DFT results

Crystal, Space group, System, Method, Remark, Result, measured
NbSbBr, P-6m2, +1% biaxial strain in the (0001) plane, MS2, -, density of states within about 0.2 eV of the Fermi level 0.676 states/eV per atom, -
InGa3O6, R-3, R-3 order with 50% unlike pairs, r2SCAN meta-GGA, -, energy relative to the R3 order 10.19 meV/atom, -
HFeO₂, "Pmn2₁, orthorhombic", +0.8% biaxial strain in the (001) plane, DFT (PBEsol), -, longest distance from H to its first shell of neighbours 1.076 Å; strain normal to the (001) plane -0.517 %, -
Ir3HgN, Pm-3m, -, DFT (PBE), -, density 18.27 g/cm³; mean distance to the nearest neighbour 2.252 Å; lattice constant a 4.159 Å; mean distance from the Hg site to its 12 nearest neighbours 2.941 Å, -
WHfO₅, "I4mm, tetragonal", -, r2SCAN meta-GGA, doubtful: it includes the strain energy of another functional's geometry, energy of formation -2.74 eV per atom, -
Al₃Ti₂, "R3̄m, rhombohedral", on the lattice of Co2Al3, DFT (PBEsol), -, "density of states within about 0.2 eV of the Fermi level 0.916 states/eV per atom; Drude plasma energy (mean over directions) 4.996 eV; Drude plasma energy (in the basal plane) 5.543 eV; Drude plasma energy (along c) 3.664 eV; resistivity times mean free path, ρλ (mean over directions) 7.762 10⁻¹⁶ Ω m²; resistivity times mean free path, ρλ (in the basal plane) 6.638 10⁻¹⁶ Ω m²", -
SnHf₃C₂, "P3̄m1, trigonal", -, r2SCAN meta-GGA, -, density 10.27 g/cm³; mean distance to the nearest neighbour 2.065 Å; lattice constant a 6.459 Å; lattice constant c 6.067 Å; mean distance from the Hf site to its 2 nearest neighbours 2.167 Å, SnHf3C2 (P63/mmc): density 12.3 g/cm³ (theoretical density from lattice parameters)
ordered Ba₀.₅Ca₀.₅WO₄, "I4̄, tetragonal", at 5 GPa, PBE0@PBE, -, calculated band gap 6.80 eV, -
ordered Zn₂Ge₀.₅Si₀.₅O₄, "I4̄, tetragonal", -0.75% uniaxial strain along [001], SevenNet-l3i5+D3(BJ) (machine-learned potential), -, "energy relative to the unstrained cell 0.162 meV/atom; uniaxial stress, positive in tension -0.561 GPa", -
CoNi6Cu, P4/mmm, +1.6% uniaxial strain along [001], DFT (PBEsol), -, net moment 0.67 μB per atom, -
Ta₂Se₅, "Cmmm, orthorhombic", -, DFT (PBE), without LO-TO splitting, top optical phonon 238 cm⁻¹, -
MgHgPtGd, "F4̄3m, cubic", -, PET-OMat-S (machine-learned potential), -, energy of formation -0.68 eV per atom, -
VTaO₅, "P2₁/m, monoclinic", "+2% biaxial strain in the (100) plane, other dimensions held", PET-OMAD-S (machine-learned potential), -, "energy relative to the unstrained cell 14.23 meV/atom; mean in-plane stress, positive in tension 8.537 GPa", -
YLaBr₃Cl₃, "P6̄, hexagonal", +2.25% biaxial strain in the (0001) plane, DFT (PBE), -, lattice constant a 8.032 Å; lattice constant c 4.119 Å; density 4.141 g/cm³; mean distance to the nearest neighbour 2.917 Å; shortest distance from La to its first shell of neighbours 3.028 Å; longest distance from La to its first shell of neighbours 3.209 Å, -
Zr4CN3, Pm-3m, -, DFT-LDA, -, density of states within about 0.2 eV of the Fermi level 0.282 states/eV per atom; shear modulus (Hill average) 179.8 GPa; Young's modulus (Hill average) 444.3 GPa; elastic constant C11 608.6 GPa; elastic constant C12 115.4 GPa; elastic constant C44 145.3 GPa, -
Pd₂KO₃, "R3̄m, rhombohedral", -0.5% biaxial strain in the (0001) plane, DFT (PBE), -, lattice constant a 6.198 Å; lattice constant c 18.62 Å; density 4.825 g/cm³; mean distance to the nearest neighbour 2.161 Å; shortest distance from K to its first shell of neighbours 2.693 Å; longest distance from K to its first shell of neighbours 2.809 Å, "unstrained Pd2KO3 (R-3m): a = 6.073, c = 18.777 Å (293 K, diffraction)"
PbPSe₃, -, free-standing 2D crystal, HSE06@PBE, -, ionization potential 5.90 eV, -
hcp Au, P63/mmc, -, DFT-LDA, -, volume 16.9 Å³ per atom, volume 17.77 Å³/atom (diffraction)
Hf₂Ti₄CN, "P3̄m1, trigonal", -, PET-OMat-S (machine-learned potential), -, bulk modulus 124 GPa, -
ordered Mg₀.₂₅Cd₀.₂₅Zn₀.₅O, "Pm, monoclinic", -, DFT-LDA, -, shortest distance from Cd to its first shell of neighbours 2.134 Å; longest distance from Cd to its first shell of neighbours 2.185 Å, -
RuZrSr₂O₆, "P4/mcc, tetragonal", -, DFT-LDA, -, net moment 0.00 μB per atom, -
ordered Ga₀.₆Al₀.₄P₀.₈As₀.₂, "Cm, monoclinic", +3% uniaxial strain along [001], DFT (PBEsol), -, volume 21.1 Å³ per atom, -
L10 ZnPd, -, +1% uniaxial strain along [100], DFT (PBEsol), -, lowest optical phonon at the zone centre (negative if imaginary) 180.2 cm⁻¹, -
Al₂SrGe₂, "P3̄m1, trigonal", on the lattice of SrAl2Si2, DFT (PBE), -, "resistivity times mean free path, ρλ (along c) 199.0 10⁻¹⁶ Ω m²", -
TaPb₂YO₆, "P4/mmm, tetragonal", at 12 GPa, HSE06@PBE, -, calculated band gap 3.16 eV, -
ordered KCl₀.₅Br₀.₅, "P4/mmm, tetragonal", at 4.5 GPa, DFT (PBE), -, lowest optical phonon at the zone centre (negative if imaginary) 37.10 cm⁻¹; mean electronic relative permittivity 2.619; long-wavelength refractive index (mean over directions) 1.619; birefringence (extraordinary less ordinary index) -0.003, -
NiNa₂SbF₇, "Imma, orthorhombic", -, r2SCAN meta-GGA, -, largest spin moment on one atom 1.750 μB, -
NbCuNa₂O₄, "P6̄m2, hexagonal", -, MACE-MPA-0 (machine-learned potential), -, volume 13.8 Å³ per atom, -
PtPdZr₂GeSi, "Pmm2, orthorhombic", -, DFT (PBEsol), -, hole mass (harmonic mean over directions) 0.502 m_e, -
CaSi₂, "Fm3̄m, cubic", -, DFT (PBEsol), -, volume 23.0 Å³ per atom, CaSi2 (P-3m1): volume 22.25 Å³/atom (diffraction)
MnFeB, "Ima2, orthorhombic", -, PET-OMat-S (machine-learned potential), -, shear modulus (Hill average) 132.2 GPa; Young's modulus (Hill average) 313.5 GPa; Poisson's ratio (Hill average) 0.186; longitudinal speed of sound in a polycrystal 6.702 km/s; transverse speed of sound in a polycrystal 4.164 km/s; elastic Debye temperature 661.3 K, -
CrMo₂VN₄, "P6̄m2, hexagonal", -, DFT (PBEsol), -, density 8.142 g/cm³; mean distance to the nearest neighbour 2.060 Å; lattice constant a 2.753 Å; lattice constant c 10.90 Å; mean distance from the V site to its 6 nearest neighbours 2.041 Å, -